Ta2Nb2S7Se [P3m1, No. 156] by PBEsol+DMFT -> maximum dynamically screened moment of a d shell in the paramagnetic state 0.186 Bohr magnetons, largest equal-time local magnetic moment of any d shell 1.679 Bohr magnetons, effective mass enhancement 1.077
Y2InSbTe6 [Cm, No. 8] by HSE06+D3(BJ) -> calculated band gap 0.70 eV
YAu2Ge2 [I4/mmm], at 6 GPa by DFT (PBEsol) -> density of states within about 0.2 eV of the Fermi energy 0.232 states/eV per atom
TaW2Ti [Imm2, No. 44], fixed TaW2Mo cell by DFT-LDA -> calculated band gap 0.00 eV
SnNbGe2 [Pmc21, No. 26] by PET-OMat-S (machine-learned potential) -> mean atomic volume 20.0 A^3/atom
SnGe7Si4 [P3m1, No. 156] by mBEEF (remark: doubtful: the cell isn't fully relaxed) -> E_form 0.08 eV/atom
InAl3P2Sb2 [Cm], +1.5% shear strain between [010] and [001] by DSH -> calculated smallest direct gap 1.379 eV
titanium(II) sulfide [I41md, No. 109] by DFT (PBEsol) -> mean atomic volume 14.3 A^3/atom [experimental value: TiS (R-3m): volume 14.86 Å³/atom (diffraction)]
MoPt8 [I4/mmm, No. 139] by DFT (PBEsol) -> E_form -0.20 eV/atom
TaTiSi2C4 [P3m1, No. 156] by MS-PBEl -> E_form -0.06 eV/atom
PbSn4Te5 [R-3m, No. 166] by vdW-DF2 (remark: doubtful) -> directionally averaged hole effective mass (harmonic mean) 0.103 m_e
NaRb2TlF6 [R-3, No. 148], -0.75% (0001) biaxial strain by r2SCAN meta-GGA -> direction-averaged optical dielectric constant 2.199, long-wavelength index of refraction (isotropic average) 1.483, refractive index difference ne − no 0.000
PbTiO3 [P21/m], +1.5% biaxial strain in the (100) plane by r²SCAN-L -> mean atomic volume 15.6 A^3/atom [experimental value: unstrained PbTiO3 (P4mm): volume 12.62 Å³/atom (298 K, diffraction)]
Ti2MoNi [P4/mmm, No. 123] by HSE03+SOC (remark: doubtful) -> mean carrier speed at the Fermi energy 3.606 10⁵ m/s
Ti3Ru [Immm, No. 71], fixed Zr3Ru cell by r²SCAN+D3(BJ)+SOC -> density of states within about 0.2 eV of the Fermi energy 1.156 states/eV per atom, mean carrier speed at the Fermi energy 1.996 10⁵ m/s
AlB2N3 [Cm, No. 8], +2% (001) biaxial strain by HSE06 hybrid DFT -> calculated smallest direct gap 4.568 eV